DFT results

Q: What does r2SCAN give for InGa3Al2P6 in Cm?
A: The computed Eg is 1.7 eV.

Task: estimate the PBEsol result for α-germanium telluride in No. 160.
Answer: V/N 26 Å3/atom
Experiment gives GeTe (Fm-3m) a volume of 27.27 Å³/atom (diffraction).

Q: What does PBE+D3(BJ) give for HfZrS2Se2 in Pm (+1.6% uniaxial strain along [010])?
A: The V/N is 23 Å3/atom.

Task: estimate the PBEsol result for MoP in P-6m2 (at 2.5 GPa).
Answer: lattice parameter along the a axis 3.194 Å, c 3.168 Å, mass density 7.529 g/cm³, ⟨dNN⟩ 2.431 Å, shortest Mo–neighbor distance in the first coordination shell 2.431 Å and longest Mo bond length in the first coordination shell 2.431 Å
Experimentally, MoP (P-6m2) at ambient pressure has a density of 7.271 g/cm³ (X-ray). Experimentally, MoP (hP2, P-6m2) at ambient pressure has a = 3.23 Å.

Q: What does PBE give for ordered Mg0.5Zn0.5S in No. 8 (under biaxial strain of -1.2% in the (001) plane)?
A: The V/N is 21 Å3/atom.

Task: estimate the PBEsol result for Hf2MgO5 in No. 63 (pressure: 5 GPa).
Answer: computed lowest direct bandgap 4.925 eV

Task: estimate the LDA result for CoVSe4 in Cmmm (at 10 GPa).
Answer: V/N 17 Å3/atom

Task: estimate the optB88-vdW result for NbLaMg2O6 in No. 225 (remark: doubtful: the gap is so narrow that the bands may be inverted).
Answer: electron effective mass 0.20 m_0

Task: estimate the PBE result for Si2GeO6 in No. 21 (+1.6% [100] uniaxial strain, lateral dimensions fixed).
Answer: computed Eg 4.4 eV

Q: What does TPSS give for anatase-type ZrO2 in I41/amd (remark: doubtful: it includes the strain energy of another functional's geometry)?
A: The ΔE vs. fluorite phase is -7.78 meV per atom.

Task: estimate the PBE+U result for CoCsGeO4 in No. 33.
Answer: heat of formation -1.8 eV atom⁻¹

Q: What does r2SCAN give for V2Ti3Ge3 in No. 193 (under uniaxial strain of -1.6% in the [0001] direction)?
A: The computed Eg is 0.0 eV.

Q: What does HSE06@PBE give for ordered MoS0.25Se1.75 in No. 6?
A: The computed lowest direct bandgap is 1.475 eV.

Task: estimate the optB88-vdW result for titanium dioxide in No. 180 (under biaxial strain of -1% in the (10-10) plane).
Answer: V/N 20 Å3/atom
When unstrained TiO2 (P42/mnm) is measured, the volume is 10.39 Å³/atom (300 K, diffraction).

Q: What does PBEsol give for ZrBaTe3 in No. 194 (remark: doubtful: it includes the strain energy of another functional's geometry)?
A: The heat of formation is -1.2 eV atom⁻¹.

Task: estimate the PBE result for LuSi2NbO8 in I-4m2 (remark: doubtful).
Answer: electron effective mass 2.16 m_0

Q: What does HSE06@PBE give for Sn2PbBaO6 in No. 123 (under uniaxial strain of -2% in the [110] direction)?
A: The computed Eg is 2.4 eV.

Q: What does B3LYP give for CuPt-ordered In0.5Ga0.5Sb (pressure: 4 GPa)?
A: The computed Eg is 0.7 eV.
Experimentally, In0.5Ga0.5Sb (alloy, F-43m) at ambient pressure has a band gap of 0.34 eV.

Task: estimate the PBEsol result for Pb4SnSe5 in R-3m.
Answer: heat of formation -0.5 eV atom⁻¹

Q: What does LDA give for ordered Ta0.5Nb0.5P in No. 44 (under biaxial strain of -1% in the (010) plane)?
A: The longest Nb bond length in the first coordination shell is 2.505 Å and the strain perpendicular to the (010) plane is 0.857 %.

Q: What does PBE give for AlInTi4C2 in No. 187 (under biaxial strain of +3% in the (0001) plane, other dimensions fixed)?
A: The average DOS within approximately ±0.2 eV of the Fermi level is 0.336 states/eV per atom, the E_strained − E_unstrained is 27.32 meV per atom and the average in-plane stress (σxx + σyy)/2 (tensile > 0) is 9.385 GPa.

Q: What does r2SCAN give for PtNbTi2 in No. 225?
A: The lowest optical phonon frequency at Γ (imaginary shown as negative) is 165.7 1/cm.

Task: estimate the PBEsol result for AlGa3SbAs3 in No. 6.
Answer: mean bond length between the Sb site and its 4 nearest neighbours 2.608 Å

Task: estimate the PBE result for LiSi2C4 in No. 38.
Answer: V/N 12 Å3/atom